Simulation summary

linear response in r²SCAN gives Ta5TmB12 (#191) an electron-phonon coupling constant λ of 0.52.
r²SCAN+rVV10 predicts that Ba2Sr2Bi3SnO12 (R-3) has a ρ_calc of 7.50 g/cm^3, a cohesive energy Ec of 4.84 eV/atom and a DOS at EF of 0.169 per eV per atom.
r²SCAN+rVV10 predicts that Zn3TeS2 (#36) has a ρ_calc of 4.89 g/cm^3, an energy relative to competing phases of 35 meV/atom and a cohesive energy Ec of 3.08 eV/atom.
Ziman's formula (on r²SCAN's electron-phonon coupling, with PBEsol's spin-orbit correction) gives Rh2Sb (Fm-3m) (spin-orbit: if heavy) a temperature coefficient of the phonon-limited resistivity at 300 K (r2SCAN, with any spin-orbit correction) of 0.354 % per K.
DFT-r2SCAN predicts that Zr2AsSe (#123) has an atomic volume of 20 A^3/atom.
DFT-HSE06 predicts that famatinite-type Ga3InN4 (temperature: 300) has a BTE-calculated κ_latt in the direction of easiest heat flow at 300 K (DFT-HSE06) of 88.42 W m-1 K-1, an average lattice thermal conductivity without isotope scattering at 300 K from the Boltzmann transport equation using HSE06 of 98.28 W m-1 K-1, a HSE06-BTE ratio of four-phonon to total scattering for heat-conducting modes at T = 300 K of 4.0 %, a MFP below which phonons contribute 50% of κ_lat at 300 K (HSE06, BTE) of 260.2 nm, an a-axis lattice thermal conductivity at 300 K (BTE, HSE06) of 88.42 W m-1 K-1 and a BTE-calculated LTC along the b axis at 300 K using HSE06 of 88.42 W m-1 K-1. In experiments on In0.25Ga0.75N (alloy, P63mc), the thermal conductivity is 2.8 W/(m K) (film, 608 nm, 295 K, time-domain thermoreflectance).
r²SCAN+rVV10 gives Ti2PbSrO6 (#107) an atomic volume of 12 A^3/atom.
Boltzmann equation in PET-OMat, on a structure that the potential relaxed and DFT didn't predicts that MnGa2O4 (Fd-3m) (temperature: 300, grain: 50) has an orientationally averaged lattice thermal conductivity κ_lat with grain-boundary scattering (d = 50 nm, T = 300 K, ML potential, BTE) of 5.36 W m-1 K-1.
r²SCAN+rVV10 gives the trifluorosulfonium tetrafluoroborate(100) surface (#62) a surface energy γ of 0.2 J/m².
DFT-r2SCAN predicts that the lithium metaborate(110) surface (#122) has a VBM depth below vacuum of 6.8 eV.
HSEsol predicts that GaInF6 (#225) has a theoretical band gap Eg of 6.7 eV.
r²SCAN+rVV10 predicts that Ti2PbO6 (#12) has an E_form of -2.6 eV/atom.
Boltzmann equation in r²SCAN+rVV10 predicts that VCs3Te4 (#62) (temperature: 300) has a mean phonon thermal conductivity κph at 300 K calculated using r2SCAN with van der Waals corrections of 0.18 W m-1 K-1, a κ_lat along the lowest-conductivity axis (T = 300 K, BTE, r²SCAN) of 0.16 W m-1 K-1, a κL anisotropy (max/min) at 300 K from the r²SCAN phonon BTE of 1.25, a mean relative phonon linewidth at 300 K (BTE, r2SCAN) of 7.00 % and a fraction of the phonon thermal conductivity carried by interband tunneling at 300 K (r2SCAN BTE) of 60.32 %.
DFT-r2SCAN predicts that rubidium auride (#225) has an ion-clamped dielectric constant (r²SCAN) of 3.83.
r²SCAN+D4 gives Nb2ZrTe6 (#162) an incompressibility of 26 GPa.
r²SCAN+U predicts that Mn2HF3 (#21) has an E_form of -2.1 eV/atom.
DFT-r2SCAN gives NaZrSe2 (R-3m) a difference in %R between polarizations (λ = 555 nm) of 6 points.
DFT-r2SCAN gives bismuth nickelate (#62) an E_form of -1.1 eV/atom.
r²SCAN+D4 gives cadmium cyanamide (#194) an atomic volume of 13 A^3/atom. Experimentally, CdCN2 (R-3m) has a volume of 13.10 Å³/atom (diffraction).
HSE06 with spin-orbit coupling gives Be2CuAg3Si2Se8 (#81) (donors: 10, acceptors: 10, bias: 0.3) a theoretical offset of the lowest direct gap above the band gap of 0.01 eV and a conduction-band density of states mass md* on the n-type side of 0.22 m₀.
linear response in PBEsol predicts that NiAs-type palladium monotelluride has an electron-phonon coupling constant λ of 0.72. Experimentally, it has an electron–phonon coupling constant of 0.7 (polycrystal, by McMillan's formula, McMillan formula from Tc and a Debye temperature of 200 K).
r²SCANh predicts that NaBiTi2O2F8 (P1) has a theoretical smallest direct gap of 4.90 eV and a ρ_calc of 4.25 g/cm^3.
DFT-r2SCAN gives the (201) surface of TiRuSi (Pnma) a work function of 4.2 eV.
DFT-r2SCAN gives Be4SiP4 (#215) a net magnetization of 0.0 μB per atom.